DFT results

In3SbS6 in P21/m, Pb substituting for Sb, 1 in 4 / HSE06 / calculated maximum gap around the Fermi energy 2.167 eV / calculated ε(lowest unoccupied) − ε(highest occupied) 0.000 eV
Ca2LaTaO6 in R-3, neutral O vacancy, 30-atom cell / optB88-vdW / calculated maximum gap around the Fermi energy 2.833 eV / calculated ε(lowest unoccupied) − ε(highest occupied) 0.697 eV
HfZrSe$_{3}$Te in C2/m, neutral $\mathrm{V_{Se}}$ (next to 2 Hf and 1 Zr), 36-site supercell / HSE06+D3(BJ) (remark: doubtful: the moment doesn't fit the electron count, so bands are partly filled on this k-mesh) / calculated maximum gap around the Fermi energy 0.468 eV / calculated ε(lowest unoccupied) − ε(highest occupied) 0.000 eV / net spin magnetization integrated over the cell 0.501 μB / maximum local spin moment 0.057 μB
chalcopyrite AgAlSe2 in I-42d, C substituting for Se, 1 in 16 / WC / calculated maximum gap around the Fermi energy 1.104 eV / calculated ε(lowest unoccupied) − ε(highest occupied) 0.123 eV [lab value: undoped AgAlSe2 (I-42d): band gap = 2.5 eV]
M-yttrium niobate, $\mathrm{In_{Nb}}$, substitution level 1/4 / DSH (remark: doubtful) / calculated maximum gap around the Fermi energy 3.739 eV [lab value: undoped YNbO4 (C2/c): optical gap = 4.1 eV (absorbance spectrum)]
kotoite-type Mn$_{3}$B$_{2}$O$_{6}$, $\mathrm{F_{O}}$ (site 2 of 2), substitution level 1/24 / HSE06 (remark: not the ground state) / calculated maximum gap around the Fermi energy 1.910 eV / calculated ε(lowest unoccupied) − ε(highest occupied) 1.213 eV / net spin magnetization integrated over the cell 59 μB / maximum local spin moment 4.455 μB
ZrTiO4 in I41md / DD-r2SCANH / calculated maximum gap around the Fermi energy 4.275 eV / calculated ε(lowest unoccupied) − ε(highest occupied) 4.275 eV [lab value: ZrTiO4 (alloy, Pbcn): band gap = 3.65 eV (diffuse reflectance at room temperature)]
ordered Hg$_{0.125}$Zn$_{0.875}$Se in Pm, neutral $\mathrm{V_{Zn}}$ (site 7 of 7), 32-site supercell / PBEsol / calculated maximum gap around the Fermi energy 0.858 eV / calculated ε(lowest unoccupied) − ε(highest occupied) 0.000 eV
Mg$_{2}$SiTe$_{4}$ in I$\bar{4}$2m / HSE06 / calculated maximum gap around the Fermi energy 2.367 eV / calculated ε(lowest unoccupied) − ε(highest occupied) 2.367 eV
Be2Zn2STe3 in P-4m2 / BEEF-vdW / calculated maximum gap around the Fermi energy 1.424 eV / calculated ε(lowest unoccupied) − ε(highest occupied) 1.424 eV
BaTi$_{2}$HfO$_{6}$ in Pmn2$_{1}$, $\mathrm{Rb_{Ba}}$, substitution level 1/4 / r2SCAN50 (remark: doubtful) / calculated maximum gap around the Fermi energy 2.798 eV
ZnTe (zinc telluride) / PBEsol+D3(BJ) / calculated maximum gap around the Fermi energy 1.413 eV / calculated ε(lowest unoccupied) − ε(highest occupied) 1.413 eV [lab value: band gap = 2.25 eV (sphalerite, at Γ)]
TeAsI in C2/m, $\mathrm{Sb_{As}}$, substitution level 1/12 / r2SCAN+D3(BJ) / calculated maximum gap around the Fermi energy 0.688 eV / calculated ε(lowest unoccupied) − ε(highest occupied) 0.688 eV
In$_{2}$PbBr$_{6}$ in R3, neutral $\mathrm{V_{In}}$ (site 1 of 2), 36-site supercell / HSE06 / calculated maximum gap around the Fermi energy 0.991 eV / calculated ε(lowest unoccupied) − ε(highest occupied) 0.000 eV
Al$_{2}$V$_{2}$O$_{7}$ in C2/c, neutral $\mathrm{Vac_{V}}$, 44-site supercell / r2SCAN50 (remark: doubtful) / calculated maximum gap around the Fermi energy 5.181 eV
ordered AlP$_{0.5}$As$_{0.5}$ in C2, neutral $\mathrm{V_{Al}}$ (next to 2 As and 2 P), 36-site supercell / HSE06 (remark: doubtful: the cell, or its vacuum, may be too small for this result) / calculated maximum gap around the Fermi energy 1.065 eV / calculated ε(lowest unoccupied) − ε(highest occupied) 0.778 eV / net spin magnetization integrated over the cell 1 μB / maximum local spin moment 0.310 μB
InAl5P2As4 in P1, Si substituting for As (site 1 of 4), 1 in 8 / r2SCAN+D3(BJ) / calculated maximum gap around the Fermi energy 1.450 eV / calculated ε(lowest unoccupied) − ε(highest occupied) 0.000 eV
Y6ScGaN8 in R-3m, neutral N vacancy (site 4 of 4), 48-atom cell / HSE06 / calculated maximum gap around the Fermi energy 0.797 eV / calculated ε(lowest unoccupied) − ε(highest occupied) 0.000 eV
NaMgAsO$_{4}$ in I$\bar{4}$, $\mathrm{Ge_{As}}$, substitution level 1/5 / MVS / calculated maximum gap around the Fermi energy 4.749 eV / calculated ε(lowest unoccupied) − ε(highest occupied) 0.000 eV
Sr$_{2}$Ta$_{2}$O$_{7}$ (strontium pyrotantalate) in Cmcm, $\mathrm{Sc_{Sr}}$ (6-fold site), doped with 12.5% scandium / PBEsol / calculated maximum gap around the Fermi energy 2.975 eV / calculated ε(lowest unoccupied) − ε(highest occupied) 0.000 eV [lab value: undoped Sr2Ta2O7 (Cmcm): band gap = 4.5 eV]
stannite copper zinc germanium sulfide in I$\bar{4}$2m, $\mathrm{Nb_{Ge}}$, substitution level 1/5 / HSE06 / calculated maximum gap around the Fermi energy 1.371 eV / calculated ε(lowest unoccupied) − ε(highest occupied) 1.371 eV / net spin magnetization integrated over the cell 1 μB / maximum local spin moment 0.651 μB [lab value: undoped Cu2ZnGeS4 (stannite, I-42m): band gap = 2.25 eV (300 K, direct)]
Pb$_{4}$SnS$_{3}$Se$_{2}$ in Cm / r2SCAN / calculated maximum gap around the Fermi energy 0.589 eV / calculated ε(lowest unoccupied) − ε(highest occupied) 0.589 eV
Ge3Si11 in Cm, neutral Si-on-Ge antisite (site 3 of 3), 28-atom cell / HSE06 / calculated maximum gap around the Fermi energy 1.143 eV / calculated ε(lowest unoccupied) − ε(highest occupied) 1.143 eV
Cs2RbGaF6 in Fm-3m / HSE06 / calculated maximum gap around the Fermi energy 8.501 eV / calculated ε(lowest unoccupied) − ε(highest occupied) 8.501 eV